DFT results

C1 Lu3 Sn1 (space group Pm$\bar{3}$m), in the Sc$_{3}$SnC lattice / PBEsol+SOC / calculated bandgap 0.00 eV
CdI2-type SiS$_{2}$, at 4.5 GPa / DD-RSH-CAM / calculated bandgap 2.09 eV
Cu1 Ga1 Te4 Zn2 (space group I$\bar{4}$2m), (100) in-plane biaxial strain of +1.6% / LDA / calculated bandgap 0.38 eV
Co1 Cu1 Rh4 Ti6 (space group I4/mmm) / HISS / calculated bandgap 0.00 eV
K1 Li1 O2 Zn1 (space group P3m1) / r2SCAN / calculated bandgap 2.39 eV
O4 Pb1 Sr3 (space group Amm2) / HSE06 / calculated bandgap 2.75 eV
Al4 As3 Ga1 P2 (space group I$\bar{4}$m2), uniaxially strained by -1.5% along [110] / HISS / calculated bandgap 2.30 eV
cristobalite-type AlPO$_{4}$ (space group I$\bar{4}$) / B1WC / calculated bandgap 7.51 eV [measured: AlPO4 (phase not stated): optical gap 8.1 eV]
perovskite YRuO$_{3}$ / MS-PBEl / calculated bandgap 0.00 eV [measured: band gap 0.07 eV (temperature dependence of resistivity)]
As1 Mg1 Sc1 Y2 (space group P4/mmm) / HSE06 / calculated bandgap 0.00 eV
Ta2W3Ti2 (space group R-3m), on the lattice of Ta2W3Mo2 / r2SCAN+SOC / calculated bandgap 0.00 eV
ordered Mg$_{0.5}$Zn$_{0.5}$S (space group R3m) / r2SCAN+rVV10 / calculated bandgap 3.03 eV
CsCaP (space group P4/nmm), +1% biaxial strain in the (001) plane, other dimensions held / optB88-vdW / calculated bandgap 1.71 eV
Ga5 N6 Sc1 (space group P$\bar{4}$m2) / r2SCAN50 / calculated bandgap 5.81 eV
Mg1 Pb3 Se2 Te2 (space group R3m), (10$\bar{1}$0) in-plane biaxial strain of +2% / mTASK / calculated bandgap 1.42 eV
ordered In$_{0.2}$Ga$_{0.8}$Sb (space group I$\bar{4}$m2) / HSEsol / calculated bandgap 0.48 eV
Sc2 Te1 (space group P4/nmm) / HSE03 (remark: doubtful: it relaxed to a cell whose proportions differ from the given one's by over 8%) / calculated bandgap 0.00 eV
Ga1 K1 S4 Sn1 (space group I$\bar{4}$), (001) in-plane biaxial strain of +1.5% / r2SCAN / calculated bandgap 2.84 eV [measured: unstrained Ga1 K1 S4 Sn1 (cubic, Pa-3): band gap 2.1 eV]
Cd1 Mn2 V1 (space group Cmmm) / r2SCAN (remark: doubtful) / calculated bandgap 0.00 eV
P1 S1 (space group C2/c) / DD-RSH-CAM / calculated bandgap 3.81 eV
As2 Ca1 (space group P2$_{1}$/m) / rVV10 / calculated bandgap 0.00 eV
Ag1 Au4 In3 Sr4 (space group P1) / LDA / calculated bandgap 0.00 eV
AlGa3O6 (space group Cm) / HSE06 / calculated bandgap 4.64 eV [measured: Al0.5Ga1.5O3 (alloy, monoclinic beta, C2/m): band gap 5.15 eV (film, XPS energy loss onset)]
CdSnBr4 (space group C2/m) / rVV10 / calculated bandgap 1.82 eV
B8 MgO / HSE06 / calculated bandgap 6.25 eV [measured: MgO (phase not stated): band gap 7.8 eV (bulk value, approximate)]
CsMgInBr2Cl4 (space group C2) / r2SCAN / calculated bandgap 3.96 eV
Hg3 S5 Se3 Zn5 (space group P3m1) / sX-LDA / calculated bandgap 0.48 eV
CaCuRuGe2 (space group I-4m2) / HSE12 / calculated bandgap 0.00 eV
Al1 B1 P1 Sb1 (space group P3m1), (0001) in-plane biaxial strain of -1% / HSE06 / calculated bandgap 1.19 eV
NbHf2SiC4 (space group P3m1), on the lattice of NbTi2SiC4 / TM / calculated bandgap 0.00 eV
Ba2 O1 Te1 (space group P4/nmm) / HSE06 / calculated bandgap 2.65 eV [measured: optical gap 3.0 eV (approximate value)]
In4AlSb3P2 (space group Cm), +1% biaxial strain in the (001) plane / HSE06 / calculated bandgap 0.71 eV